1. PbCaHf2O6 (space group I-42m): PBE (remark: doubtful) electron effective mass m* 0.45 m₀
2. MgIn (space group P4/mmm): revTPSS density of states within about 0.2 eV of the Fermi energy 0.389 states/eV per atom, ⟨v$_F$⟩ 13.03 10⁵ m/s
3. Na$_2$HCl (space group P4/mbm): r2SCAN hole effective mass (harmonic mean over directions) 1.125 m₀
4. C14 TiCr2 (space group P63/mmc): PBEsol density of states within about 0.4 eV of the Fermi energy 0.753 states/eV per atom
5. ZrSi2 (space group Cmcm): PBE V/N 16.8 Å3/atom [measured: volume 16.71 Å³/atom (diffraction)]
6. cubic perovskite cesium cadmium fluoride (space group Pm-3m), -2.4% biaxial strain in the (001) plane, other dimensions held: PW91 electron effective mass m* 0.40 m₀
7. AuCu2Sn (space group Amm2): PET-OMat-S (machine-learned potential) V/N 16.5 Å3/atom
8. WSiC$_2$ (space group P6$_3$mc): LAK density of states within about 0.2 eV of the Fermi energy 0.427 states/eV per atom
9. Mo$_4$Ag (space group Fmmm): PET-MAD-S 1.6 (machine-learned potential) G$_{VRH}$ 42.76 GPa, isotropic Young's modulus in the Voigt–Reuss–Hill (VRH) scheme 118.6 GPa
10. SnGe2SiO8 (space group Imm2), at 4 GPa: mBJ electron effective mass m* 0.33 m₀
11. CuGaPCl (space group R3m), +3% uniaxial strain along [0001]: PBE (remark: without LO-TO splitting) highest-frequency Γ mode without LO–TO splitting 383 cm⁻¹
12. IrCo$_3$ (space group Cmmm), +3% biaxial strain in the (001) plane, other dimensions held: PBEsol calculated E$_g$ 0.00 eV
13. TlGaTi$_2$S$_6$ (space group Pmm2), -1.6% biaxial strain in the (001) plane: LDA V/N 22.1 Å3/atom
14. In$_5$N$_2$As$_3$ (space group C2), -1% biaxial strain in the (001) plane: LAK V/N 23.2 Å3/atom
15. Ca$_2$CoPd$_2$As$_4$ (space group I4/mmm): PBE net magnetic moment μ 0.00 μ_B/atom
16. Mg$_2$Cd$_2$HgSe$_5$ (space group P3m1), -1.5% biaxial strain in the (11-20) plane: MACE-MPA-0 (machine-learned potential) V/N 28.7 Å3/atom
17. ordered ZnS$_{0.75}$Se$_{0.25}$ (space group P3m1), +2.4% shear strain between [0001] and [1-100]: PBE calculated minimum direct band gap 1.437 eV
18. Ga$_3$NP$_2$ (space group P3m1): PBEsol incompressibility 99 GPa
19. hcp Ru (space group P6$_3$/mmc): CHGNet 0.3.0 (machine-learned potential) softest optical mode frequency at q = 0 (negative if unstable) 82.38 cm⁻¹
20. ordered In$_{0.75}$Ga$_{0.25}$Se (space group Cm): r2SCAN+D3(BJ)-ATM V/N 28.5 Å3/atom
21. KLaZr2O6 (space group I-42m), -2.4% biaxial strain in the (001) plane: PBEsol V/N 13.3 Å3/atom
22. SrAg$_4$PSb (space group R3m), -3% biaxial strain in the (0001) plane, other dimensions held: PBEsol mean nearest-neighbor separation 2.691 Å, minimum distance from Sr to its nearest neighbors 3.090 Å, maximum first-shell Sr–neighbour separation r$_{max}$ 3.815 Å
23. rocksalt HgS, started as rocksalt: rev-vdW-DF2 density of states within about 0.4 eV of the Fermi energy 0.377 states/eV per atom, ΔE relative to Cmcm -97.58 meV atom⁻¹
24. ordered Cd$_{0.5}$Zn$_{0.5}$O (space group R3m), +1% biaxial strain in the (11-20) plane, other dimensions held: PBE (remark: without LO-TO splitting) highest-frequency Γ mode without LO–TO splitting 498 cm⁻¹
25. PbCdS$_2$ (space group Cm), -2.25% uniaxial strain along [001], other dimensions held: PBE E$_{strained}$ − E$_{unstrained}$ 3.599 meV atom⁻¹, applied uniaxial stress (σ > 0 for tension) -2.135 GPa
26. trigonal Se, +2% biaxial strain in the (11-20) plane, other dimensions held: PBE+D3(BJ) mean nearest-neighbor separation 2.445 Å, minimum distance from Se to its nearest neighbors 2.444 Å, maximum first-shell Se–neighbour separation r$_{max}$ 2.449 Å
27. YAl$_3$N$_4$ (space group C2/m): PBEsol ρ 4.707 g/cc, mean nearest-neighbor separation 2.051 Å, lattice parameter a 13.62 Å, lattice parameter b 2.990 Å, c-axis lattice parameter 10.11 Å, angle β between the conventional lattice vectors a and c 129.3 degrees
28. MgZnSc$_4$Se$_8$ (space group F$\bar{4}$3m), -3% biaxial strain in the (001) plane: MACE-MPA-0 (machine-learned potential) V/N 24.3 Å3/atom
29. alpha-Si$_3$N$_4$, +2.4% biaxial strain in the (11-20) plane, other dimensions held: PBE (remark: doubtful) E$_{strained}$ − E$_{unstrained}$ 19.50 meV atom⁻¹
30. LaB$_2$C$_2$ (space group P4/mbm), +0.5% uniaxial strain along [110]: PET-OMAD-S (machine-learned potential) V/N 11.5 Å3/atom [measured: unstrained LaB2C2 (P4/mbm): volume 11.55 Å³/atom (diffraction)]
31. InGa$_4$AlAs$_6$ (space group P3m1): MACE-MPA-0 (machine-learned potential) (remark: without LO-TO splitting) highest-frequency Γ mode without LO–TO splitting 335 cm⁻¹
32. KTaO$_2$S (space group P4/mmm), at 15 GPa: PBE lattice parameter a 3.938 Å, c-axis lattice parameter 4.754 Å, ρ 6.398 g/cc, mean nearest-neighbor separation 2.214 Å, minimum distance from Ta to its nearest neighbors 1.969 Å, maximum first-shell Ta–neighbour separation r$_{max}$ 1.969 Å